## Sr3V2O8 [R-3m]
vdW-DF results
volume: 15.1 Å³/atom
lab value: volume 14.10 Å³/atom (diffraction)

## 8H-SiC [P63mc]
r2SCAN+D3(BJ) results
volume: 10.2 Å³/atom
lab value: volume 10.34 Å³/atom (8-layer polytype, diffraction)

## ErCo2BP [Cmcm]
DFT (PBE) results
volume: 12.9 Å³/atom

## GeSi₁₅ [Amm2, No. 38]
GFN1-xTB (tight binding) results
volume: 22.1 Å³/atom

## Fe₂PdRu [P4/mmm, No. 123]
DFT (PBE) results
remark: not the ground state
volume: 13.7 Å³/atom

## Au₂CdGePt₂ [P6̄m2, No. 187], pressurized to 4.5 GPa
DFT (PBE) results
volume: 16.9 Å³/atom

## cubic scandium mononitride, (001) in-plane biaxial strain of -2.25%
DFT (PBEsol) results
volume: 10.8 Å³/atom
lab value: unstrained ScN (Fm-3m): volume 10.94 Å³/atom (diffraction)

## InAlPAs [Pmm2]
PET-OMat-S (machine-learned potential) results
volume: 24.8 Å³/atom

## Fe2SnPb [P-6m2]
MACE-MPA-0 (machine-learned potential) results
volume: 18.9 Å³/atom

## Hg₂SSe [P1, No. 1]
Stillinger-Weber (force field) results
volume: 26.6 Å³/atom

## Hf3Ge3N8 [R3]
DFT (PBEsol) results
volume: 13.3 Å³/atom

## Al₆Co₂RhRu₃ [Cmmm, No. 65], (001) in-plane biaxial strain of +0.8%
DFT (PBEsol) results
volume: 12.8 Å³/atom